Simulation summary

Li-Ag compound Li3Ag (Fm-3m), biaxially strained by +0.8% in the (001) plane by BLYP (remark: without LO-TO splitting) => highest-frequency Γ mode without LO–TO splitting 358 cm-1
hydrogen sulphide (P4_2nm) by rev-vdW-DF2 => average electron effective mass 0.36 m0
W (Fm-3m) by DFT-r2SCAN => lattice parameter along the a axis 4.021 Å, crystallographic density Dx 18.78 g/cm^3, mean NN distance 2.843 Å, closest interatomic contact involving tungsten 2.843 Å [measured: W (cubic, Im-3m): density = 19.35 g/cm³ (293 K); W (γ (fcc, A1), Fm-3m): a = 4.13 Å (film, 298 K)]
Ti-Ru-Al compound Ti2RuAl (P4/mmm) by MACE-MPA-0 (machine-learned potential) => lowest optical phonon frequency at Γ (imaginary shown as negative) 94.60 cm-1
ilmenite-type magnesium metasilicate by DFT-PBE => volume 9.1 Å^3/atom [measured: volume = 8.75 Å³/atom (diffraction)]
mercury magnesium selenide HgMgSe2 (P3m1) by PBE+D3 => ΔHf -0.80 eV atom⁻¹
GaTlPAs (P3m1), uniaxial strain ε = -1% along [0001] by DFT-PBEsol => lattice parameter along the a axis 4.105 Å, cell parameter along the c axis 6.766 Å, crystallographic density Dx 6.392 g/cm^3, mean NN distance 2.480 Å, shortest P–neighbor distance in the first coordination shell 2.459 Å, largest P–ligand distance in the first coordination shell 2.577 Å
titanium zirconium oxide Ti3ZrO8 (Amm2) by DFT-PBE => crystallographic density Dx 3.969 g/cm^3, mean NN distance 1.897 Å, lattice parameter along the a axis 3.799 Å, length of lattice vector b 6.223 Å, cell parameter along the c axis 12.84 Å, average of the 4 shortest interatomic distances from the Ti site 1.913 Å
HfTa2NbN4 (Cmmm) by DFT-PBE => volume 11.0 Å^3/atom
cubic BZO, uniaxial strain ε = +0.75% along [001] by HSE06@PBE => calculated lowest direct bandgap 5.242 eV [measured: unstrained BaZrO3 (cubic perovskite, Pm-3m): smallest direct gap = 5.3 eV (Gamma-Gamma)]
beta-mercuric sulfide (F-43m), using the CdS cell parameters by DFT-HSE06 => calculated energy gap 0.49 eV [measured: HgS (F-43m): optical gap = 0.54 eV (film, absorption edge from transmission and reflection)]
CdPbO2 (P4mm) by GLLB-SC (remark: doubtful) => directional harmonic mean hole mass ⟨1/mh*⟩⁻¹ 0.814 m0
Ta2VCN2 (P3m1) by PET-MAD-S 1.6 (machine-learned potential) (remark: without LO-TO splitting) => highest-frequency Γ mode without LO–TO splitting 719 cm-1
MoSTe, sheet, +2% uniaxial strain along a shortest lattice vector, other dimensions held by DFT-PBEsol (remark: doubtful) => electron affinity (EA) 4.88 eV
Ge3Si (P-4m2), -1.5% uniaxial strain along [100] by TASK => calculated energy gap 0.56 eV
Eu-Au-Pb compound Eu2Au2Pb (P4/mbm) by PBE+U => ΔHf -0.69 eV atom⁻¹
CuAlSSe (Cc) by PET-MAD-S 1.6+D3(BJ) (machine-learned potential) => ΔHf -0.88 eV atom⁻¹
bismuth(III) telluride (R-3m), +1.6% biaxial strain in (0001), no Poisson relaxation by GFN1-xTB (tight binding) => lowest optical phonon frequency at Γ (imaginary shown as negative) 42.37 cm-1
copper gallium titanium oxide CuGaTi2O6 (R3) by DFT-PBE => lowest optical phonon frequency at Γ (imaginary shown as negative) 61.60 cm-1
lanthanum yttrium aluminum oxide LaYAl2O6 (R32), ε = +3.6% along [11-20], all other strain components zero by DFT-r2SCAN => directionally averaged long-wavelength refractive index 2.036
potassium lanthanum hafnium oxide KLaHf2O6 (Amm2), starting from the Amm2 structure by DFT-PBE => ΔHf -3.31 eV atom⁻¹
cubic boron phosphide by GW (G₀W₀@PBE) => calculated energy gap 1.90 eV [measured: band gap = 2.0 eV (adamantine, 300 K)]
tin rhenium telluride SnReTe4 (P-6m2), at 4 GPa by rev-vdW-DF2 => density of states within about 0.2 eV of the Fermi energy 0.757 states/eV per atom
W2TiN3 (P-6m2) by DFT-r2SCAN => density of states within about 0.2 eV of the Fermi energy 0.358 states/eV per atom
lanthanum dialuminide (Fd-3m), using the EuAl2 cell parameters by DFT-PBEsol => density of states within about 0.2 eV of the Fermi energy 0.621 states/eV per atom
hafnium titanium niobium nitride HfTi4Nb2N7 (R3m) by DFT-r2SCAN (remark: doubtful: it includes the strain energy of another functional's geometry) => ΔHf -1.69 eV atom⁻¹
Ru2NiSi6 (Immm) by MACE-MPA-0 (machine-learned potential) => bulk modulus K 174 GPa
TaRuN2 (P3m1) by DFT-PBE => density of states within about 0.2 eV of the Fermi energy 0.382 states/eV per atom, Fermi velocity averaged over the Fermi surface 5.407 10⁵ m/s
Au2Pb (Fd-3m), +3.6% biaxial strain in the (110) plane by SCAN => volume 21.7 Å^3/atom [measured: unstrained Au2Pb (Fd-3m): volume = 20.75 Å³/atom (diffraction)]
Hf2AgCd (P4mm), -1.5% biaxial strain in the (001) plane by PET-OMAD-S (machine-learned potential) => strain-induced change in total energy 2.933 meV per atom, ⟨σ∥⟩ (tension positive) -1.456 GPa
indium gallium aluminum nitride InGaAl4N6 (P3m1), biaxially strained by +1.5% in the (0001) plane by GLLB-SC => calculated energy gap 2.79 eV
titanium cobalt germanide Ti4Co7Ge6 (Im-3m) by DFT-PBEsol => ΔHf -0.59 eV atom⁻¹